- TaWN2 (Pmm2): RPBE energy of formation -0.46 eV per atom
- ReS8Ti2W (No. 187): DFT (LDA) largest spin moment on one atom 0.000 μB
- O5V2 (No. 139): DFT (PBE) volume 15.7 Å³ per atom [lab value: O5V2 (Pmmn): volume 12.91 Å³/atom (diffraction)]
- alpha-quartz O2Si (No. 154): DFT (PBEsol) volume 12.0 Å³ per atom [lab value: volume 12.62 Å³/atom (diffraction)]
- CdMnO2 (No. 156): PET-OMat-S (machine-learned potential) bulk modulus 98 GPa
- Au4Li12O11S (No. 38), +1.5% axial strain along [010] at fixed cross-section: PBE0@PBE (remark: doubtful: the step to a band edge, which was taken from another method's bands, may not hold here) calculated band gap 3.50 eV
- Nb2O8TiW (No. 8), 9 GPa: DFT (r2SCAN) (remark: doubtful: the cells may differ in a second way, such as a distortion that only some of them made, so their differences needn't come from the stated change) density of states within about 0.4 eV of the Fermi level 0.272 states/eV per atom
- C14 Laves phase TiFe2 (P63/mmc): SevenNet-l3i5 (machine-learned potential) volume 12.5 Å³ per atom [lab value: volume 13.00 Å³/atom (diffraction)]